{"formula": "Hf₃HgPd₁₂", "sg": "P4/mmm, tetragonal", "xc": "r2SCAN", "atomic volume [Å³/atom]": 15.9}
{"formula": "CdGa₂S₂Se₂", "sg": "C2, monoclinic", "xc": "r2SCAN", "atomic volume [Å³/atom]": 24.4}
{"formula": "Co₂Ga₃Nd", "sg": "Cmcm, orthorhombic", "xc": "r2SCAN", "atomic volume [Å³/atom]": 16.4}
{"formula": "CeLi₂MnO₄", "sg": "I-4m2, tetragonal", "xc": "r2SCAN+U", "atomic volume [Å³/atom]": 11.4}
{"formula": "Heusler MnNi₂Sn", "xc": "r2SCAN", "atomic volume [Å³/atom]": 13.6, "observed": "volume 13.85 Å³/atom (diffraction)"}
{"formula": "CoO₃₆Y₁₇Zr₆", "sg": "P1, triclinic", "xc": "r2SCAN", "atomic volume [Å³/atom]": 14.4}
{"formula": "Ag₂AsCuSe₄", "sg": "I-42m, tetragonal", "xc": "r2SCAN+rVV10", "atomic volume [Å³/atom]": 23.9}
{"formula": "AlBiCd₂O₆", "sg": "R3, rhombohedral", "xc": "r2SCAN+rVV10", "atomic volume [Å³/atom]": 12.3}